Q: What does HSE give for Cu₂CdGeTeSe₃ [Cm, No. 8]?
A: The calculated electronic band gap is 0.81 eV.

Q: What does GGA-PBEsol give for Sn₂Al₂Ba [I4/mmm, No. 139]?
A: The calculated electronic band gap is 0.00 eV.

Experiment gives MgBr2 (P-3m1) a band gap of 8.2 eV.
Q: What does r²SCAN+D3(BJ) give for MgBr2 [R-3m]?
A: The calculated electronic band gap is 5.24 eV.

Task: estimate the HISS result for MoW₃S₃Se₅ [P3m1, No. 156] (-1% equibiaxial strain in (0001)).
Answer: calculated electronic band gap 1.23 eV

Task: estimate the LDA result for InAl3P4 [Amm2].
Answer: calculated electronic band gap 1.24 eV

Q: What does DD-RSH-CAM give for SnHgNa₂S₄ [I-4, No. 82]?
A: The calculated electronic band gap is 3.35 eV.

Experimentally, BaO (Fm-3m) at ambient pressure has a band gap of 3.95 eV.
Task: estimate the HSEsol result for rock-salt BaO (under 4 GPa).
Answer: calculated electronic band gap 3.05 eV

Q: What does r²SCAN give for CaSrSb [I4/mmm, No. 139] (under 6 GPa)?
A: The calculated electronic band gap is 0.00 eV.

Task: estimate the LDA result for Pd₈Zr [I4/mmm, No. 139].
Answer: calculated electronic band gap 0.00 eV

Q: What does r²SCAN give for SnZn₂Ru₄Ge [P4/mmm, No. 123]?
A: The calculated electronic band gap is 0.00 eV.

Task: estimate the HSEsol result for Nb3V2Cr [Cmmm].
Answer: calculated electronic band gap 0.00 eV

Task: estimate the HSE result for Sn₂OFI [Cmme, No. 67].
Answer: calculated electronic band gap 2.25 eV

When unstrained Ga2O3 (monoclinic, C2/m) is measured, the band gap is 4.9 eV.
Q: What does HSE give for β-Ga₂O₃ (+1.5% equibiaxial strain in (010))?
A: The calculated electronic band gap is 3.97 eV.

Task: estimate the HSE result for two-layer pseudowollastonite (CaSiO3) [C2/c] (+2.4% uniaxial strain along [001]).
Answer: calculated electronic band gap 6.49 eV

Task: estimate the LDA result for TaV₃N [Pm-3m, No. 221].
Answer: calculated electronic band gap 0.00 eV

Task: estimate the HSE result for BiIrTi [F-43m, No. 216].
Answer: calculated electronic band gap 1.30 eV

Task: estimate the HISS result for AuLaBa₂O₆ [Fm-3m, No. 225].
Answer: calculated electronic band gap 4.31 eV

Q: What does HSE give for FeCrV₂ [C2, No. 5]?
A: The calculated electronic band gap is 0.00 eV.

Q: What does LDA give for Al₃MoTi₄ [I4/mmm, No. 139]?
A: The calculated electronic band gap is 0.00 eV.

Task: estimate the r²SCAN0 result for Ga₃InP₄ [P3m1, No. 156].
Answer: calculated electronic band gap 2.60 eV

Task: estimate the DD-r²SCANH result for K3RbGe2As4 [Cm] (-1% uniaxial strain along [100]).
Answer: calculated electronic band gap 1.99 eV

Q: What does r²SCAN+SOC give for Sn₂Pb₃CdSe₄Te₂ [C2, No. 5] (remark: doubtful: the gap is so narrow that the bands may be crossed or inverted)?
A: The calculated electronic band gap is 0.06 eV.

In the lab, unstrained MgSe (zincblende, F-43m) shows a band gap of 4.0 eV.
Task: estimate the HSE12 result for MgSe [R3m, No. 160] (uniaxial strain ∥ [1-100]: +0.8%).
Answer: calculated electronic band gap 3.93 eV

Q: What does GGA-PBEsol give for MoRu2Ni [P4/mmm]?
A: The calculated electronic band gap is 0.00 eV.

Q: What does HSE give for Cu₂AgAsTe₄ [I-42m, No. 121] (remark: doubtful)?
A: The calculated electronic band gap is 0.29 eV.

Q: What does HSE give for AlGaP2O8 [Cm] (on the lattice of AlGaV2O8)?
A: The calculated electronic band gap is 3.35 eV.

Task: estimate the HSE12s result for GeSi₂C₂Sn [P3m1, No. 156] (strained +3.6% in shear between [1-100] and [11-20]).
Answer: calculated electronic band gap 0.00 eV

Experimentally, ZnSnP2 (chalcopyrite, I-42d) has a band gap of 1.45 eV (300 K, direct, undoped).
Q: What does HSE give for ZnSnP2 [P-4m2] (-0.8% biaxial strain in the (001) plane)?
A: The calculated electronic band gap is 1.36 eV.

Task: estimate the rSCAN result for Na4OBr2 [I4/mmm].
Answer: calculated electronic band gap 2.57 eV

Q: What does evGW0@r²SCAN give for Al₆P₂AsSb₃ [P3m1, No. 156] (in the unit cell of Ga₆P₂AsSb₃)?
A: The calculated electronic band gap is 1.14 eV.

Q: What does HSE give for Cs₂B₂ZrO₆ [R-3m, No. 166]?
A: The calculated electronic band gap is 5.21 eV.

Q: What does r²SCAN+D3(BJ)-ATM+SOC give for InCuTi₄N₂ [P-6m2, No. 187]?
A: The calculated electronic band gap is 0.00 eV.